In experiments on NdGaO3 (Pnma), the smallest direct gap is 6.29 eV (generalized ellipsometry). When orthorhombic neodymium gallium oxide is calculated with optB88-vdW (remark: 4f levels left out), the computed least direct gap is 3.67 eV.

When Ca4LaO(BO3)3 (Cm) is calculated with revTPSS, the elastic constant C33 is 151 GPa, the elastic constant C44 is 32.0 GPa and the elastic constant C66 is 44.8 GPa.

We ran AM05 on monoclinic CoPS3 (cobalt thiophosphate) (C2/m) (remark: it relaxed far from the starting structure) and found that its magnetic moment is 0.0 μB per atom.

When SrCd2Sb2 (P-3m1) is measured, the volume is 30.04 Å³/atom (diffraction). We ran HSE on trigonal SrCd2Sb2 (P-3m1) and found that its volume is 31 Å³ per atom.

When Fe4O5 (Cmcm) is measured, a = 2.892, b = 9.798, c = 12.583 Å (Fe4O5-I, CaFe3O5-type orthorhombic, single crystal, 293 K, single-crystal XRD, on the paper's own axes). We ran vdW-DF3-opt2 on orthorhombic Fe4O5 (Cmcm) and found that its lattice constant a is 2.750 Å, its lattice constant b is 9.985 Å and its lattice constant c is 12.618 Å.

In experiments on YTaO4 (C2/c), the optical gap is 5.0 eV (single crystal, absorption edge from Tauc plots of polarized transmittance). When M'-yttrium orthotantalate (P2/c) is calculated with r2SCAN0, the computed least direct gap is 7.32 eV.

When Heusler Co2TiAl is calculated with MACE-MPA-0 (a learned potential that was trained on PBE), at its own relaxed structure and not DFT's, the volume is 12 Å³ per atom.

In the lab, Fe3Al2Si4 (Cmcm) shows a volume of 12.81 Å³/atom (293 K, diffraction). When Fe3Al2Si4 (Cmcm) is calculated with DFT-LDA, the volume is 12 Å³ per atom.

In the lab, NdIr2 (Fd-3m) shows a volume of 18.33 Å³/atom (diffraction). We ran PBE+D3 on cubic NdIr2 (Fd-3m) and found that its volume is 18 Å³ per atom.

Experimentally, MnSi (P213) has a saturation moment per atom of 0.2 μB (B20, spontaneous moment per Mn; helimagnetic in zero field). When B20 manganese silicide is calculated with optB88-vdW, the magnetic moment is 0.5 μB per atom.

We ran HSE06, corrected for spin-orbit coupling on monoclinic OsGe2 (osmium digermanide) (C2/m) and found that its computed band gap is 0.3 eV.

When ZnTe (F-43m) is measured, the volume is 28.22 Å³/atom (diffraction). When ZnTe (F-43m) is calculated with r²SCAN, the volume is 29 Å³ per atom.

In experiments on V (Im-3m), the bulk modulus is 155.6 GPa (cubic, single crystal, 300 K, from single-crystal elastic constants). When bcc vanadium metal is calculated with r2SCAN, Reuss's bound at 300 K, the bulk modulus is 187 GPa.

When KAl3(SO4)2(OH)6 (R-3m) is measured, the formation enthalpy is -5170 kJ/mol (alunite, 298 K). We ran r²SCAN on KAl3(SO4)2(OH)6 (R-3m) and found that its formation energy is -2.0 eV per atom.

In the lab, AlN (P63mc) shows a C33 of 389 GPa, a C44 of 125 GPa and a C66 of 135 GPa (wurtzite, 300 K, obtained as (C11-C12)/2). We ran B3LYP on AlN (aluminium nitride) and found that its elastic constant C33 is 390 GPa, its elastic constant C44 is 126 GPa and its elastic constant C66 is 140 GPa.

Experiment gives TiRu (Pm-3m) a = 3.06 Å (CsCl type). We ran revPBE+D3 on CsCl-type TiRu and found that its lattice constant a is 3.029 Å.